Computed values

compound, space group, functional, result, expt.
orthorhombic lithium cesium sulfate (CsLiSO4), No. 33, r²SCAN0, calculated direct gap Eg^dir 8.42 eV; mass per unit volume 3.50 g/cm³; energy relative to the most stable decomposition products -19 meV atom⁻¹, -
monoclinic LiRb2As7, No. 8, HSEsol, calculated direct gap Eg^dir 2.51 eV; mass per unit volume 3.14 g/cm³; energy relative to the most stable decomposition products 18 meV atom⁻¹, -
spinel silver(I) molybdate, -, DFT-PBE, calculated direct gap Eg^dir 1.94 eV, "optical gap = 3.38 eV (the highest of five samples, the lowest being 3.30 eV, at an unstated temperature, by diffuse reflectance, on a powder)"
orthorhombic FeSr4O5, No. 63, r²SCAN+U, calculated direct gap Eg^dir 2.53 eV, -
orthorhombic LuTlF4, No. 57, DFT-HSE06, calculated direct gap Eg^dir 5.52 eV; calculated band gap in the presence of spin-orbit coupling 5.38 eV; mass per unit volume 6.48 g/cm³; energy relative to the most stable decomposition products 24 meV atom⁻¹, -
orthorhombic Cu4Fr5O9, No. 71, DFT-r2SCAN, calculated direct gap Eg^dir 1.29 eV, -
trigonal HfAg2F6, No. 164, DFT-HSE06, calculated direct gap Eg^dir 4.49 eV; mass per unit volume 5.98 g/cm³; energy relative to the most stable decomposition products 66 meV atom⁻¹, -
monoclinic HgNa2S2, No. 12, DFT-HSE06, calculated direct gap Eg^dir 3.55 eV, -
cubic VZrF6, No. 225, r²SCAN+U, calculated direct gap Eg^dir 2.48 eV, -
tetragonal LuAgS2, No. 109, DFT-PBE, calculated direct gap Eg^dir 1.92 eV, -
stannite GaZn2CuSe4, No. 121, r²SCANh, calculated direct gap Eg^dir 1.74 eV; mass per unit volume 5.42 g/cm³, -
monoclinic MoLiF4, No. 14, r²SCAN+U, calculated direct gap Eg^dir 4.28 eV, -
orthorhombic BiLaO2Te, No. 63, DFT-HSE06, calculated direct gap Eg^dir 1.94 eV, -
monoclinic KRhP2O8, No. 12, DFT-r2SCAN, calculated direct gap Eg^dir 0.34 eV, -
tetragonal ZrLa2N2S2, No. 139, DFT-HSE06, calculated direct gap Eg^dir 1.63 eV, -
orthorhombic In2CdSeS3, No. 44, DFT-HSE06, calculated direct gap Eg^dir 1.78 eV, -